Calculated properties

Within r²SCAN, W₂RuCu (space group Cmmm) is found to have a computed band-gap energy of 0.00 eV.

Within DSH, Cs₄AgAuPAs (space group Cm) is found to have a computed band-gap energy of 1.98 eV.

cubic KTaO₃ ((110)-plane biaxial strain: -0.75%) was studied in r²SCAN, where its computed band-gap energy equals 2.58 eV. Experimentally, unstrained KTaO3 (Pm-3m) has a band gap of 3.4 eV.

alpha-V2O5 (space group Pmmn) was studied in HSE06, where its computed band-gap energy equals 3.42 eV. Measurements on it find an optical gap of 2.35 eV (layered bulk V2O5, optical measurement from earlier literature).

Ga₂Si₂O₇ (space group Fd3̄m) (lattice fixed to that of In₂Si₂O₇) was studied in LDA, where its computed band-gap energy equals 0.94 eV.

Within HSE06, Ca₃Ti₂O₇ (space group I4/mmm) (lattice fixed to that of Sr₃Ti₂O₇) is found to have a computed band-gap energy of 3.37 eV. In the lab, unstrained Ca3Ti2O7 (Cmc21) shows a band gap of 3.94 eV (single crystal, 300 K, optical absorption).

Within PBEsol, Mg₃ZnAl₃Ge₂ (space group P6̄2m) is found to have a computed band-gap energy of 0.00 eV.

ZnIr₂Te₄ (space group Fd3̄m) was studied in HSE06, where its computed band-gap energy equals 1.06 eV.

Cu₂O (space group Pn3̄m) (uniaxial ε_[111] = +2.25%, ε⊥ = 0) was studied in HSE06, where its computed band-gap energy equals 1.98 eV. Experiment gives unstrained Cu2O (cuprite, Pn-3m) a band gap of 2.1 eV.

Hf₄O₂AsTe (space group P6̄m2) was studied in HSE06, where its computed band-gap energy equals 0.00 eV.

Sr4Br3Cl5 (space group Pm) was studied in WC, where its computed band-gap energy equals 4.86 eV.

PbSnSSe (space group P2/m) ((010)-plane biaxial strain: -1.6%) was studied in HSE06, where its computed band-gap energy equals 0.00 eV.

Within HSEsol+SOC, ZrAuZn₂ (space group Fm3̄m) (lattice fixed to that of TiAuZn₂) is found to have a computed band-gap energy of 0.00 eV.

Within DD-RSH-CAM, BCl (space group P42/nmc) (at 1 GPa) is found to have a computed band-gap energy of 5.74 eV.

Within PBEsol, Cs₂NaAsBr₆ (space group Fm3̄m) (lattice fixed to that of Cs₂NaInBr₆) is found to have a computed band-gap energy of 2.42 eV.

Within HSE12+SOC, TaZrTi₂N₄ (space group Pmm2) is found to have a computed band-gap energy of 0.00 eV.

Within HSE06, MgCd₂BiClI₂ (space group Pm) is found to have a computed band-gap energy of 0.66 eV.

Within HSE06, CdHg₃Sn₄Se₄ (space group P3m1) is found to have a computed band-gap energy of 0.00 eV.

GaAl3N4 (space group P3m1) was studied in TASK, where its computed band-gap energy equals 4.74 eV. When Al0.75Ga0.25N (alloy, wurtzite, P63mc) is measured, the band gap is 5.25 eV (film, 300 K, deep-UV photoluminescence).

CoPt₂Al₄ (space group R3̄m) ((0001)-plane biaxial strain: -1.2%) was studied in LDA, where its computed band-gap energy equals 0.00 eV.

Within HSE06, MgHg₂ZnTe₄ (space group P3m1) (lattice fixed to that of CdHg₂ZnTe₄) is found to have a computed band-gap energy of 0.82 eV.

Within r²SCAN+D3(BJ), Hf₂SiS₆ (space group P3̄1m) is found to have a computed band-gap energy of 0.62 eV.

Within PBEsol+D3(BJ)-ATM, MgAg₂SiSe₄ (space group I4̄2m) is found to have a computed band-gap energy of 0.78 eV.

Within PBEsol, PtNi2Co3 (space group P4/mmm) is found to have a computed band-gap energy of 0.00 eV.